{"formula": "Hf2Os4SnSi", "sg": "P4/mmm", "xc": "DFT (r2SCAN)", "ΔHf [eV/atom]": -0.40}
{"formula": "Tl2TiO5", "sg": "Pnma", "xc": "hybrid DFT (HSE06)", "calculated band gap [eV]": 1.45}
{"formula": "Sr2HgTeO6", "sg": "P21/c, no. 14", "xc": "DFT (r2SCAN)", "ρ [g/cm^3]": 6.89, "energy relative to competing phases [meV/atom]": 2, "atomization energy per atom [eV/atom]": 4.28}
{"formula": "CdTe2", "sg": "Pnnm, no. 58", "xc": "r2SCAN+rVV10", "calculated lowest direct bandgap [eV]": 0.36}
{"formula": "Zr", "sg": "P63/mmc, no. 194", "xc": "DFT (r2SCAN)", "cell volume per atom [A^3/atom]": 23.6, "experimental value": "Zr (Im-3m): volume = 23.72 Å³/atom (diffraction)"}
{"formula": "B20 CoSi", "sg": "P213", "xc": "r2SCAN+rVV10", "calculated band gap [eV]": 0.00}
{"formula": "Co2TaSbO6", "sg": "R3, no. 146", "xc": "r2SCAN+U+rVV10", "bulk modulus K [GPa]": 154}
{"formula": "Y5Ge3(0001)", "sg": "P63/mcm, no. 193", "xc": "DFT (r2SCAN)", "remark": "on (0001), next to Y", "activation barrier Ea for CH4(ads) dissociation calculated with the r2SCAN functional [eV]": 0.99, "dissociative adsorption barrier of gas-phase CH4 (r2SCAN) [eV]": 0.69, "adsorption energy ΔE_ads of CH4 dissociated into neighboring fragments, calculated with r2SCAN [eV]": -0.85, "transition-state (TS) energy for CH4 splitting at the r2SCAN level [eV]": 0.69}
{"formula": "Ag2HgSnSe2S2", "sg": "C2, no. 5", "xc": "r2SCAN+rVV10", "total magnetic moment per atom [μB per atom]": 0.00}
{"formula": "Ni5AlGe3", "sg": "P63/mcm", "xc": "DFT (r2SCAN)", "total magnetic moment per atom [μB per atom]": 0.00}
{"formula": "Gd2Si2O7(10-1)", "sg": "P21/c, no. 14", "xc": "DFT (r2SCAN)", "ionization potential [eV]": 7.22}
{"formula": "CaMo2S3", "sg": "P-1, no. 2", "xc": "DFT (r2SCAN)", "total magnetic moment per atom [μB per atom]": 0.00}
{"formula": "TaMnGa2Al4", "sg": "P4/mmm, no. 123", "xc": "DFT (r2SCAN)", "shear modulus [GPa]": 87, "elastic modulus (E) [GPa]": 211}
{"formula": "Hg2TiTe4", "sg": "I-4, no. 82", "xc": "r2SCAN+rVV10", "bulk modulus K [GPa]": 28}
{"formula": "Sr2Nb6OF16", "sg": "I4/m", "xc": "DFT (r2SCAN)", "calculated lowest direct bandgap [eV]": 1.38}
{"formula": "NaBiTeS", "sg": "P21/m, no. 11", "xc": "r2SCAN+rVV10", "ΔHf [eV/atom]": -0.74}
{"formula": "RbCa2Th2Ti4VO16", "sg": "P-1, no. 2", "xc": "hybrid DFT (HSE06)", "calculated band gap [eV]": 1.80}
{"formula": "Ti7Nb2N9", "sg": "R-3m, no. 166", "case": "V_N (q = 0), N-rich regime", "xc": "DFT (r2SCAN)", "E_form [eV]": 2.89}
{"formula": "Ni9Pd4SiTe25", "sg": "P3, no. 143", "xc": "DFT (r2SCAN)", "ΔHf [eV/atom]": -0.23}
{"formula": "LaSc18Hf5N24", "sg": "I4/mmm, no. 139", "xc": "DFT (r2SCAN)", "total magnetic moment per atom [μB per atom]": 0.00}
{"formula": "WMoGaB2", "sg": "Pmmn, no. 59", "xc": "DFT (r2SCAN)", "ΔHf [eV/atom]": -0.34}
{"formula": "NpB6O12", "sg": "R-3, no. 148", "xc": "DFT (r2SCAN)", "ρ [g/cm^3]": 3.81, "energy relative to competing phases [meV/atom]": 78, "atomization energy per atom [eV/atom]": 6.54}
{"formula": "LiCa7Fe8Te8O48", "sg": "P1, no. 1", "xc": "r2SCAN+U", "bulk modulus K [GPa]": 96}
{"formula": "CuNb8Si2S16F6", "sg": "R3m, no. 160", "xc": "vdW-DF3-opt2", "energy per unit area required to peel a layer from the bulk [meV/Å²]": 8.3}
{"formula": "ordered Sn0.75Ge0.25(001)", "sg": "I-42d, no. 122", "xc": "RPBE", "hydrogen adsorption energy calculated with the RPBE functional [eV]": -0.05, "nitrogen adsorption energy calculated with the RPBE functional [eV]": 1.20, "ΔE_H* − ΔE_N* (RPBE) [eV]": -1.26}
{"formula": "HgIn2S4", "sg": "Fd-3m", "case": "neutral In vacancy", "xc": "DFT (r2SCAN)", "total magnetic moment difference (cell with one vacancy minus perfect cell) [Bohr magnetons]": 0.00}
{"formula": "Fe2HfAl", "sg": "Fm-3m, no. 225", "xc": "DFT (r2SCAN)", "bulk modulus K [GPa]": 122}
{"formula": "Li3Zn2Be2Al3S10", "sg": "P1, no. 1", "xc": "r2SCAN, averaged at 300 K, over all directions", "direction-averaged hole mass [m₀]": 1.71}
{"formula": "CaScAl3O7", "sg": "P21/c, no. 14", "xc": "a search for surface states (r2SCAN)", "calculated combined extension of occupied and unoccupied surface states into the gap [eV]": 0.59, "calculated extension of filled surface states into the gap from the valence band edge [eV]": 0.59, "calculated band gap narrowing due to unoccupied surface states [eV]": 0.00}
{"formula": "Ta2VB4", "sg": "Immm", "case": "(001) surface", "xc": "DFT (r2SCAN)", "E_vac − EF [eV]": 4.26}
{"formula": "LaVO4", "sg": "P21/c, no. 14", "case": "H_i", "xc": "the study of a defect (r2SCAN, against HSE06's band edges)", "defect formation energy for a midgap Fermi level, minimized over the allowed atomic chemical potentials [eV]": 0.23}
{"formula": "YNi5Si2", "sg": "Immm", "case": "interstitial He", "xc": "DFT (r2SCAN)", "net cell magnetic moment change ΔM for one added He atom [Bohr magnetons]": 0.00}